DFT results

TmRu2Al (Fm-3m) | DFT (PBEsol) | volume: 15 Å3/atom
HgZnCl4 (P-42c) | HSE06+D3 | volume: 27 Å3/atom
LiHfF5 (I-4) | DFT (r2SCAN) | volume: 14 Å3/atom
K2OsO2Cl4 (I4/mmm) | rev-vdW-DF2 | volume: 23 Å3/atom [experimental value: volume = 23.76 Å³/atom (diffraction)]
PdAuAl4 (R-3m) | DFT (r2SCAN) | volume: 18 Å3/atom
CaHfN2 (P4/nmm) | hybrid DFT (HSE06) | volume: 16 Å3/atom
CsSrH3 (Pm-3m) | r2SCAN+rVV10 | volume: 23 Å3/atom
rock-salt SnP (Fm-3m) | DFT (r2SCAN) | volume: 21 Å3/atom
LuAlF6 (C2/m) | DFT (r2SCAN) | volume: 15 Å3/atom
malayaite (CaSnSiO5) | DFT (r2SCAN) | volume: 12 Å3/atom [experimental value: volume = 12.17 Å³/atom (diffraction)]
MoSi2N4 (P63/mmc) | DFT (r2SCAN) | volume: 10 Å3/atom
SrZnSb2 (P21/m) | r2SCAN+rVV10 | volume: 28 Å3/atom [experimental value: SrZnSb2 (Pnma): volume = 28.08 Å³/atom (diffraction)]
BaNiSb (P-6m2) | DFT (r2SCAN) | volume: 28 Å3/atom
HfZrCu (Fmmm) | DFT (r2SCAN) | volume: 19 Å3/atom
Ge2ICl7 (Cm) | r2SCAN+D4 | volume: 32 Å3/atom
Y2RhIn (P4/mmm) | DFT (r2SCAN) | volume: 23 Å3/atom